Ir<sub>2</sub>MgGe (No. 225) by PET-OMat-S (machine-learned potential) -> volume 14.5 Å³/atom
Cu2O (Pn-3m), +1.5% uniaxial strain along [111] by rigid-ion Morse (force field) (remark: without LO-TO splitting) -> highest zone-center phonon frequency 704 cm-1; vs measured: unstrained Cu2O (cuprite, Pn-3m): highest zone-centre phonon 605 cm⁻¹ (single crystal, infrared reflectance with Kramers-Kronig transformation)